First-principles data

PBEsol predicts that the (100) tetragonal LiAg3Cl4 surface [I-42m] (11.6 Å thick) has an ionisation energy of 7.24 eV. r²SCAN gives a substitutional tungsten impurity at the niobium site (W_{Nb}) in cubic TiNbV4 [F-43m] (substitution level 1/4) an energy of substitution of -0.26 eV. Experimentally, Fe2B (I4/mcm) has a = 5.078 Å (CuAl2 type). PBEsol gives tetragonal diiron boride [I4/mcm] a lattice parameter along the a axis of 4.983 Å and a lattice constant c of 4.156 Å. r²SCAN predicts that a substitutional silicon impurity at the bismuth site (Si_{Bi}) in cubic potassium bismuthide (substitution level 1/8) has a total spin magnetic moment of the cell of 1 μB. HSE06 predicts that monoclinic La2Ir2RhHg [C2/m] has a density of states within about 0.4 eV of the Fermi energy of 0.530 states/eV per atom and a mixing energy relative to La2Rh3Hg and La2Ir3Hg in the R-3m structure of -0.403 meV/atom. As measured, PbS (Fm-3m) has an ionisation energy of 5 eV (photoemission threshold). revTPSS predicts that the (11-20) surface of PbS [P63/mmc] (12.2 Å film) has an ionisation energy of 4.28 eV. LDA gives a neutral calcium vacancy defect (Vac_{Ca}) in tetragonal Ca2AuCu3Ge4 [P-4m2] (supercell of 30 atoms) a density of states within about 0.4 eV of the Fermi energy of 0.425 states/eV per atom. PBEsol gives a neutral platinum vacancy defect (Vac_{Pt}) in trigonal PtAuGa2 [P-3m1] (supercell of 36 atoms) a density of states within about 0.4 eV of the Fermi energy of 0.370 states/eV per atom. HSE06 predicts that a (101) thin film of Mg2Y3Sc (thickness ≈ 14 Å, indexed as {301} in the underlying tetragonal cell, Ca substituted for the outermost Mg) has a work function of 3.09 eV. PBEsol predicts that the (001) orthorhombic strontium orthosilicate surface [Fddd] (9.7 Å thick) has an ionisation energy of 5.81 eV. In the lab, Cd0.5Zn0.5S0.5Se0.5 (wurtzite, P63mc) shows a band gap of 2.43 eV (film, 300 K, optical transmission). r²SCAN gives the (100) surface of CdZnSSe [Pmn21] (6.1 Å film) a computed direct band gap of 2.507 eV. r²SCAN gives a substitutional tungsten impurity at the scandium site (W_{Sc}) in tetragonal ScTa2Al4 [I4/mmm] (substitution level 1/4) a density of states within about 0.4 eV of the Fermi energy of 0.415 states/eV per atom.